DFT results

At the r2SCAN+rVV10 with independent particles and G0W0's gap level, α-GeTe in R3m shows a high-frequency dielectric constant ε∞ in the independent-particle approximation of 33.27. Experimentally, it has an electronic permittivity of 36 (295 K).
At the r2SCAN+rVV10 with independent particles and r2SCAN+rVV10's gap level, cesium hexaiodostannate double perovskite shows a high-frequency dielectric constant ε∞ in the independent-particle approximation of 5.31 and a spread of the absorption onset energy E_onset between polarisations of 0.00 eV.
According to r2SCAN with independent particles and HSE06's gap, rhombohedral Hg6(PF6)Te4F3 in R-3 has a high-frequency dielectric constant ε∞ in the independent-particle approximation of 4.20, an Abbe's number of 11.5, a spread of the absorption onset energy E_onset between polarisations of 0.01 eV, a theoretical maximum solar cell efficiency for a film 500 nm thick of 0.0 % and an absorption coefficient at 589 nm of 0.00 per μm.
At the r2SCAN with independent particles and HSE06's gap level, CdTiS3 in I-42d shows a high-frequency dielectric constant ε∞ in the independent-particle approximation of 5.98, an Abbe's number of 5.6, a spread of the absorption onset energy E_onset between polarisations of 0.01 eV, a theoretical maximum solar cell efficiency for a film 500 nm thick of 6.1 % and an absorption coefficient at 589 nm of 0.00 per μm.
At the r2SCAN with independent particles and G0W0's gap level, trigonal BaInSnH in P3m1 shows a high-frequency dielectric constant ε∞ in the independent-particle approximation of 14.27.
According to r2SCAN+rVV10 with independent particles and HSE06's gap, wurtzite-stannite copper zinc tin sulfide has a high-frequency dielectric constant ε∞ in the independent-particle approximation of 7.55, a spread of the absorption onset energy E_onset between polarisations of 0.15 eV, a theoretical maximum solar cell efficiency for a film 500 nm thick of 31.1 % and an absorption coefficient at 589 nm of 7.84 per μm. When Cu2ZnSnS4 (I-4) is measured, the electronic permittivity is 7 (room-temperature ellipsometry).
According to r2SCAN+rVV10 with independent particles and HSE06's gap, monoclinic Br2ClF in P21/m has a high-frequency dielectric constant ε∞ in the independent-particle approximation of 4.30, an Abbe's number of 12.1, a spread of the absorption onset energy E_onset between polarisations of 0.43 eV, a theoretical maximum solar cell efficiency for a film 500 nm thick of 1.5 % and an absorption coefficient at 589 nm of 0.00 per μm.
According to r2SCAN with independent particles and HSE06's gap, monoclinic SrSbO3 in P21/c has a high-frequency dielectric constant ε∞ in the independent-particle approximation of 5.07, a spread of the absorption onset energy E_onset between polarisations of 0.02 eV, a theoretical maximum solar cell efficiency for a film 500 nm thick of 4.0 % and an absorption coefficient at 589 nm of 0.00 per μm.
At the r2SCAN with independent particles and HSE06's gap level, CdSiSe3 in I-42d shows a high-frequency dielectric constant ε∞ in the independent-particle approximation of 5.97, an Abbe's number of 10.7, a spread of the absorption onset energy E_onset between polarisations of 0.02 eV, a theoretical maximum solar cell efficiency for a film 500 nm thick of 5.0 % and an absorption coefficient at 589 nm of 0.00 per μm.
According to r2SCAN+rVV10 with independent particles and HSE06's gap, orthorhombic InI (indium(I) iodide) in Cmcm has a high-frequency dielectric constant ε∞ in the independent-particle approximation of 8.94, a spread of the absorption onset energy E_onset between polarisations of 0.61 eV, a theoretical maximum solar cell efficiency for a film 30 nm thick of 9.3 % and an absorption coefficient at 589 nm of 3.45 per μm. In experiments on InI (Cmcm), the electronic permittivity is 7.7.
According to r2SCAN with independent particles and r2SCAN's gap, KGeSiH in P63mc has a high-frequency dielectric constant ε∞ in the independent-particle approximation of 8.12 and a spread of the absorption onset energy E_onset between polarisations of 0.46 eV.
At the an independent-particle absorption spectrum (r2SCAN, shifted to HSE06's gap) level, cubic K2SeBr6 (potassium hexabromoselenate) in Fm-3m shows a high-frequency dielectric constant ε∞ in the independent-particle approximation of 5.27, a spread of the absorption onset energy E_onset between polarisations of 0.00 eV and a computed energy of the absorption threshold above the fundamental gap of 0.24 eV.
According to r2SCAN+rVV10 with independent particles and HSE06's gap, K2Au2SnS4 in P-1 has a high-frequency dielectric constant ε∞ in the independent-particle approximation of 5.08, an Abbe's number of 12.6, a spread of the absorption onset energy E_onset between polarisations of 0.21 eV, a theoretical maximum solar cell efficiency for a film 500 nm thick of 3.0 % and an absorption coefficient at 589 nm of 0.00 per μm.
At the r2SCAN+rVV10 with independent particles and HSE06's gap level, tetragonal Cs2SBr4 in P4/mmm shows a high-frequency dielectric constant ε∞ in the independent-particle approximation of 3.77, an Abbe's number of 10.7, a spread of the absorption onset energy E_onset between polarisations of 2.49 eV, a theoretical maximum solar cell efficiency for a film 500 nm thick of 0.4 % and an absorption coefficient at 589 nm of 0.00 per μm.
At the an independent-particle absorption spectrum (r2SCAN+rVV10, shifted to HSE06's gap) level, monoclinic LiYSe2 in Cm shows a high-frequency dielectric constant ε∞ in the independent-particle approximation of 6.15, a zero-frequency birefringence at the independent-particle level of 0.063, a long-wavelength refractive index (IPA) of 2.48, a spread of the absorption onset energy E_onset between polarisations of 0.40 eV and a computed energy of the absorption threshold above the fundamental gap of 1.35 eV.
According to r2SCAN+rVV10 with independent particles and HSE06's gap, monoclinic Cd2PCl2 in P21/c has a high-frequency dielectric constant ε∞ in the independent-particle approximation of 5.18, a spread of the absorption onset energy E_onset between polarisations of 0.41 eV, a theoretical maximum solar cell efficiency for a film 500 nm thick of 3.9 % and an absorption coefficient at 589 nm of 0.00 per μm.